MnHfO₃ (space group R3̄)
functional: r2SCAN+rVV10
maximum spin magnetic moment on a single atom: 4.528 μB

In2SeS (space group P-6m2), +3% biaxial strain in the (0001) plane, other dimensions held
functional: PBE+D3(BJ)
remark: doubtful: the gap is so narrow that the bands may be crossed or inverted
computed minimum direct band gap: 0.112 eV

Bi₂O₃ (space group Fdd2)
functional: PET-MAD-S 1.6 (machine-learned potential)
mean atomic volume: 17.4 Å³ per atom
observed: Bi2O3 (P-421c): volume 16.88 Å³/atom (diffraction)

zinc-blende GaAs (space group F4̄3m), shear strain of +1.5% between the [110] and [001] directions
functional: PBE+D3
minimum optical phonon frequency ω_min at the Γ point (imaginary modes negative): 261.3 cm⁻¹

Cu7Zn (space group P2/m), -3% uniaxial strain along [100]
functional: WC
computed E_gap: 0.00 eV

SnGe7 (space group R3m), -1.5% biaxial strain in the (0001) plane
functional: DFT (PBE)
computed E_gap: 0.00 eV
observed: SnGe7 (alloy, Fd-3m): band gap 0.46 eV (film, 295 K, photoluminescence peak)

ordered Sr₀.₅Ca₀.₅SnO₃ (space group P4/mmm)
functional: LDA+U
effective mass of electrons: 0.23 m_0

In₅GaSe₆, freestanding sheet, both in-plane lattice constants changed by +0.75%
functional: GLLB-SC
remark: doubtful
directional harmonic mean hole mass ⟨1/mh*⟩⁻¹: 4.847 m_0

LiPbI₃ (space group Pm3̄m)
functional: DFT-LDA
computed minimum direct band gap: 1.020 eV

Ge₂Ga₂Se₅ (space group P3̄m1)
functional: DFT-LDA
mean atomic volume: 20.9 Å³ per atom

ScInGaN3 (space group C2/m)
functional: DFT-LDA
directional harmonic mean hole mass ⟨1/mh*⟩⁻¹: 0.454 m_0

RuCoIr₂Si₈ (space group P2/m), -3% [010] uniaxial strain
functional: DFT (PBE)
mean atomic volume: 14.7 Å³ per atom

YCl (space group R3̄m), using the ZrCl cell parameters
functional: PBE+D3(BJ)
DOS at EF: 1.169 states/eV per atom
⟨vF⟩: 1.673 10⁵ m/s

ordered In₀.₅Al₀.₅N (space group P3m1)
functional: GW (G0W0@PBE)
computed minimum direct band gap: 1.518 eV
observed: In0.5Al0.5N (alloy, wurtzite, P63mc): optical gap 2.56 eV (film, sputtered on sapphire, degenerate n-type 10^20-10^21 cm-3, Burstein-Moss shifted)

Na6CdBr8 (space group Fm-3m)
functional: r2SCAN+D3(BJ)
ν_VRH: 0.247
aggregate compressional wave velocity VP: 3.219 km s⁻¹
polycrystalline transverse sound velocity: 1.866 km s⁻¹
elastic Debye temperature θD: 205.8 K

Sn₂Si₆C₇Ge (space group P3m1), (0001) biaxial strain, ε = +2.4%
functional: DFT (PBE)
mean atomic volume: 13.5 Å³ per atom

fcc Co, ferromagnetic
functional: DFT (PBE)
mean atomic volume: 11.0 Å³ per atom
observed: Co (Fm-3m): volume 11.13 Å³/atom (291 K, diffraction)

Ba₃Ti₂SnO₉ (space group Pmm2), +1.6% [100] uniaxial strain
functional: SevenNet-0 (machine-learned potential)
strain-induced change in total energy: 2.116 meV per atom
uniaxial stress σ (positive in tension): 3.004 GPa

alpha-Si₃N₄ (space group P31c)
functional: DFT (PBEsol)
remark: without LO-TO splitting
highest Γ-point phonon frequency: 1013 cm⁻¹
observed: highest zone-centre phonon 1034 cm⁻¹ (powder, Raman spectroscopy at room temperature)

AlIn₃SbN₃ (space group R3m)
functional: MACE-MPA-0 (machine-learned potential)
mean atomic volume: 18.1 Å³ per atom

calcite-type ScBO₃, biaxially strained by +3.6% in the (0001) plane, cell otherwise fixed
functional: DFT (PBE)
strain-induced change in total energy: 33.11 meV per atom
average in-plane stress (tensile positive): 13.72 GPa

IrCo₃ (space group Cmmm), (001) biaxial strain, ε = -1.5%
functional: DFT (PBEsol)
mean atomic volume: 11.2 Å³ per atom

HgSO4 (space group F-43m)
functional: DFT (PBE)
mass density: 3.203 g cm⁻³
mean NN distance: 1.600 angstrom
a-axis length: 8.505 angstrom
average Hg-site bond length (4 nearest neighbors): 2.203 angstrom
observed: HgSO4 (rhombic, Pmn21): density 6.47 g/cm³ (293 K)

Bi₂MnFeO₆ (space group R3)
functional: RPBE
remark: doubtful: the run may have ended in a false, metastable or unconverged electronic or spin state
DOS within ~0.2 eV of EF: 0.973 states/eV per atom
degree of spin polarisation around EF: 1.98 %
maximum spin magnetic moment on a single atom: 0.258 μB